We ran r2SCAN meta-GGA on ordered Mg0.5Zn0.5O in P3m1 ([11-20] axis strained by +3%, remaining dimensions unchanged) (remark: doubtful) and found that its hole mass (harmonic mean over directions) is 0.864 m_e. When C2H4O2 in Pna21 is calculated with HSE06+D3(BJ), the volume is 9.3 Å³ per atom. When Pb4CdTe5 in C2/m (at 6 GPa) is calculated with r2SCAN meta-GGA, the volume is 30.1 Å³ per atom. When Pb2OF2 in P42/nmc is calculated with DFT-LDA (remark: doubtful), the hole mass (harmonic mean over directions) is 2.970 m_e. When Pb2SeTe in Imma is calculated with HSE06 hybrid DFT, the energy relative to the P4/mmm order is -13.56 meV/atom. When TiMnRh2 in Pmmm is calculated with MS0, the magnetic moment is 0.00 μB per atom. When SnPtS3Se in Pm is calculated with r2SCAN+rVV10, the volume is 21.8 Å³ per atom. We ran r2SCAN meta-GGA on Hg3SbI3 in Pm and found that its theoretical band gap is 0.56 eV. When Ga2B2N3As in P3m1 (at p = 2 GPa) is calculated with rev-vdW-DF2, the reflectance at 589 nm is 60.81 %, the refractive index at 589 nm is 1.046, the extinction coefficient at 589 nm is 2.548, the refractive index at 193 nm is 1.474 and the extinction coefficient at 193 nm is 1.777. When alpha-NaN3 is calculated with r2SCANh, the theoretical band gap is 5.11 eV. We ran r2SCAN meta-GGA on 4H-GeC (-4.5% [0001] uniaxial strain) and found that its volume is 11.5 Å³ per atom. We ran HSE06 hybrid DFT on SrCaTi2N4 in P4mm and found that its formation energy is -1.52 eV per atom. We ran r2SCAN meta-GGA on CoNi3 in I4/mmm and found that its formation energy is 0.00 eV per atom. When Fe3Ni5 in R-3m (at p = 2.5 GPa) is calculated with MS-B86bl, the density of states within about 0.2 eV of the Fermi level is 0.791 states/eV per atom, the spin polarisation near the Fermi level is -60.96 % and the largest spin moment on one atom is 2.623 μB. When Mg3HfTi2Ag6 in Cmmm (+2% [100] uniaxial strain) is calculated with HSE06 hybrid DFT, the density of states within about 0.4 eV of the Fermi level is 0.438 states/eV per atom, the spin polarisation near the Fermi level is 7.37 % and the largest spin moment on one atom is 1.196 μB. We ran MACE-MPA-0 (machine-learned potential) on MgZrIrCo in P-43m and found that its transverse speed of sound in a polycrystal is 2.432 km/s and its elastic Debye temperature is 319.9 K. We ran TPSSh on MgIn2Se4 in P-42m and found that its theoretical smallest direct gap is 1.878 eV. We ran optB88-vdW on Co2In in P63/mmc and found that its density of states within about 0.2 eV of the Fermi level is 2.039 states/eV per atom, its spin polarisation near the Fermi level is -71.42 % and its largest spin moment on one atom is 1.516 μB. When FePdNi in P-6m2 is calculated with MACE-MPA-0 (machine-learned potential), the volume is 13.1 Å³ per atom. When Li2CaGe in Fm-3m is calculated with SCAN (remark: doubtful: the gap is so narrow that the bands may be crossed or inverted), the theoretical band gap is 0.10 eV. We ran SevenNet-l3i5+D3(BJ) (machine-learned potential) on Mg3Bi2S2Cl8 in C2/m and found that its formation energy is -1.28 eV per atom. When Ni2N in Pbcn is calculated with OFR2 (remark: doubtful: it includes the strain energy of another functional's geometry), the formation energy is 0.08 eV per atom. We ran r2SCAN meta-GGA on LiNbIrGa in F-43m and found that its lowest optical phonon at the zone centre (negative if imaginary) is 181.5 cm⁻¹. When antifluorite Mg2Si ([111] axis strained by +2.4%, remaining dimensions unchanged) is calculated with optB88-vdW (remark: without LO-TO splitting), the highest zone-center phonon is 271 cm⁻¹. When unstrained Mg2Si (Fm-3m) is measured, the highest zone-centre phonon is 266.9 cm⁻¹ (300 K, infrared-active TO mode). We ran TASK on HgZn5S5Se in P3m1 (-2.4% [0001] uniaxial strain) and found that its onset of strong absorption (10 per μm) is 4.072 eV, its reflectance at 589 nm is 16.74 %, its refractive index at 589 nm is 2.385, its extinction coefficient at 589 nm is 0.000, its refractive index at 193 nm is 2.756 and its extinction coefficient at 193 nm is 1.130. When C2H18ZnN2O12S2 in P-1 (at 1 GPa) is calculated with r2SCAN+D3(BJ), the lattice constant a is 6.733 Å, the lattice constant b is 6.860 Å, the lattice constant c is 7.096 Å, the density is 2.188 g/cm³, the mean distance to the nearest neighbour is 1.173 Å and the mean distance from the Zn site to its 6 nearest neighbours is 2.079 Å. When Mn5Fe in Cmmm is calculated with r2SCAN meta-GGA, the lattice constant c is 3.910 Å and the mean distance to the nearest neighbour is 2.709 Å. We ran HSE06+D3(BJ) on Hf3PtSe8 in P-3m1 (-1.5% biaxial strain parallel to (0001)) and found that its theoretical band gap is 0.82 eV. When Hf4Pt3Au in Pm is calculated with r2SCAN meta-GGA, the density of states within about 0.2 eV of the Fermi level is 0.450 states/eV per atom. When V2FePd5 in P-4m2 (on the lattice of V2FeCu5) is calculated with PBEsol+DMFT, the largest lasting moment of a d shell in the paramagnet is 0.563 μB, the largest instantaneous moment of a d shell is 1.934 μB and the mass enhancement of the quasiparticles is 1.379. We ran MACE-MPA-0 (machine-learned potential) on Ir2NiCu2Al5 in Cm and found that its shear modulus (Hill average) is 66.88 GPa, its Young's modulus (Hill average) is 170.9 GPa, its Poisson's ratio (Hill average) is 0.277, its longitudinal speed of sound in a polycrystal is 5.196 km/s, its transverse speed of sound in a polycrystal is 2.884 km/s and its elastic Debye temperature is 391.6 K. We ran HSE12s on γ-TiCu in P4/nmm (+1.5% shear strain between [110] and [001]) and found that its density of states within about 0.2 eV of the Fermi level is 0.467 states/eV per atom, its mean Fermi velocity is 4.397 10⁵ m/s, its energy relative to the unstrained cell is 0.843 meV/atom and its shear stress is 1.185 GPa.